Calculated properties

PET-MAD-S 1.6 (machine-learned potential) gives rhombohedral AlCuLi2As2 [R3m, #160] (remark: without LO-TO splitting) a highest phonon wavenumber at q = 0 (without LO–TO splitting) of 444 cm⁻¹. LDA gives a gallium-for-silicon substitution (Ga_Si) in MnP-type nickel monosilicide [Pnma, #62] (1 in 16) an average DOS within approximately ±0.4 eV of the Fermi level of 0.287 states/eV per atom. PBE predicts that neutral boron in an interstitial position (B_i) in rhombohedral TaScC2 [R-3m, #166] (28-atom cell) has a maximum host-atom displacement Δr_max of 0.418 Å. MACE-MPA-0 (machine-learned potential) gives chromium gallium carbide MAX phase [P63/mmc, #194] an average volume per atom of 11.2 Å³/atom. PBEsol gives orthorhombic TiZr2HfS8 [C222, #21] a ρ_calc of 4.204 g/cm³, an average nearest-neighbor distance of 2.452 Å, a lattice constant a of 7.030 Å, a b-axis lattice constant of 10.63 Å, a cell parameter along the c axis of 7.036 Å and a mean interatomic distance between sulfur and its 3 nearest neighbouring atoms of 2.490 Å. PBEsol gives orthorhombic TiSi3O8 [Immm, #71] a lattice constant a of 5.516 Å, a b-axis lattice constant of 6.027 Å and a cell parameter along the c axis of 6.135 Å. PBEsol predicts that a neutral cadmium vacancy (V_Cd) in trigonal HgCdSTe [P3m1, #156] (under +0.8% of biaxial strain in the (0001) plane (on the ordered crystal's own axes), 36-atom cell) (remark: doubtful) has a total spin moment m_s of the cell of 0.208 μB and a max. atomic spin moment m_s of 0.026 μB. PBE+D3(BJ) gives a nanosheet of monoclinic NbScS4 [P2/m, #10] (2 layers) an average nearest-neighbor distance of 2.460 Å, a thickness d from the bottommost to the topmost atom of 8.534 Å and a mean interlayer spacing ⟨d⟩ of 5.610 Å. PBE gives Sc2PtLi [Fm-3m] a lattice constant a of 6.605 Å, a ρ_calc of 6.730 g/cm³, an average nearest-neighbor distance of 2.860 Å and a shortest interatomic distance of 2.860 Å. r²SCAN+rVV10 gives a nanosheet of orthorhombic MoWO6 [Pmc21, #26] (2 layers) (remark: doubtful) an IP of 9.13 eV. LDA gives a nanosheet of CdI2-type hafnium disulfide (1 layer) an EA of 5.41 eV. PBE gives a neutral B vacancy in BC2As [Pmm2] (under +1% of biaxial strain in the (100) plane, 32-atom cell, from the pure elements) (remark: doubtful: it includes the strain energy of another functional's geometry) a formation energy of 0.91 eV. PET-OMat-S+D3(BJ) (machine-learned potential) predicts that monoclinic germanium diselenide [C2/c, #15] has an average volume per atom of 28.3 Å³/atom. optB88-vdW predicts that rhombohedral Sc6YN7 [R-3m, #166] (remark: doubtful: it includes the strain energy of another functional's geometry) has a heat of formation of -2.38 eV/atom. PBE predicts that the (010) surface of Al2GaP2As [Imm2] (11.7 Å film) has an EA of 4.23 eV. PBE gives monoclinic NbLaBa2O6(010) [C2/m, #12] (6.1 Å film) an average nearest-neighbor distance of 2.147 Å, a height difference between the highest and lowest nuclei in the film of 5.019 Å and a shortest interatomic distance of 1.840 Å. PET-OMAD-S (machine-learned potential) predicts that monoclinic AlGaIn4As6 [Cm, #8] has an arithmetic mean of the Voigt and Reuss shear moduli of 27.75 GPa, an E_Hill of 71.60 GPa, a ν_VRH of 0.290, a Vickers hardness (empirical model) of 4.190 GPa, a longitudinal sound velocity v_l (polycrystalline) of 4.215 km s⁻¹ and a shear sound speed (polycrystalline) of 2.292 km s⁻¹. PBEsol predicts that orthorhombic NiPtGe(100) [Pmmn, #59] (4.2 Å film) has a surface energy per unit area of 1.56 J/m2. PBEsol gives trigonal In6PSb5 [P-3m1, #164] (remark: doubtful: it includes the strain energy of another functional's geometry) a heat of formation of 0.00 eV/atom. revPBE predicts that Ta3W2Cr3N4 [P4mm] has an average DOS within approximately ±0.4 eV of the Fermi level of 0.381 states/eV per atom. PBE predicts that tetragonal Ru3NbTa2(110) [P4/mmm, #123] (6.4 Å film) has an average DOS within approximately ±0.2 eV of the Fermi level of 0.745 states/eV per atom. AM05 gives MoFeGa2Ge2 [P-4m2] an average DOS within approximately ±0.4 eV of the Fermi level of 0.662 states/eV per atom, a near-E_F spin polarization of -30.77 % and a max. atomic spin moment m_s of 1.730 μB. r2SCAN gives B substituting for C (next to 3 Si and 1 Sn) in Sn2Si3C4Ge [P3m1] (1 in 16) (remark: doubtful) an energy of substitution of -1.27 eV. PBEsol gives B32 sodium thallide a heat of formation of -0.13 eV/atom. Measurements on NaTl (Fd-3m) find a formation enthalpy of -37.65 kJ/mol (quoted from Kubaschewski). rev-vdW-DF2 gives MoO2Br2 [Cc] a mean interlayer spacing ⟨d⟩ of 7.534 Å. PBEsol gives GeSi3O8 [P2/m] a lattice constant a of 4.248 Å, a b-axis lattice constant of 2.730 Å, a cell parameter along the c axis of 8.520 Å, a ρ_calc of 4.788 g/cm³, an average nearest-neighbor distance of 1.790 Å and a conventional unit-cell parameter β of 90.26 degrees. r2SCAN predicts that cubic zirconium dodecaboride [Fm-3m, #225] has an average DOS within approximately ±0.4 eV of the Fermi level of 0.094 states/eV per atom. PBE gives a neutral scandium vacancy (V_Sc) in rhombohedral InScY2N4 [R3m, #160] (under -3.6% of biaxial strain in the (0001) plane, 32-atom cell) (remark: doubtful: the moment doesn't fit the electron count, so bands are partly filled on this k-mesh) a calculated widest gap in the density of states around E_F of 0.620 eV and a calculated energy separation between the highest filled and lowest empty states of 0.000 eV. LDA gives trigonal CoBaO2 [P3121, #152] (remark: doubtful) an average DOS within approximately ±0.4 eV of the Fermi level of 0.693 states/eV per atom. PBEsol predicts that zinc blende aluminum nitride(110) (15.5 Å film) has a calculated band gap of 2.77 eV. Measurements on bulk AlN (zincblende, F-43m) find a band gap of 5.34 eV. PBEsol gives an indium-for-germanium substitution (In_Ge) in orthorhombic GeSi7 [Amm2, #38] (1 in 4) (remark: doubtful) an energy of substitution of 1.24 eV. LDA predicts that a silicon-for-gallium substitution (Si_Ga) (next to 1 In and 3 Se) in trigonal Ga2In2SSe3 [P3m1, #156] (under +1% of biaxial strain in the (0001) plane (on the ordered crystal's own axes), 1 in 8) (remark: doubtful: it includes the strain energy of another functional's geometry) has an energy of substitution of 1.54 eV.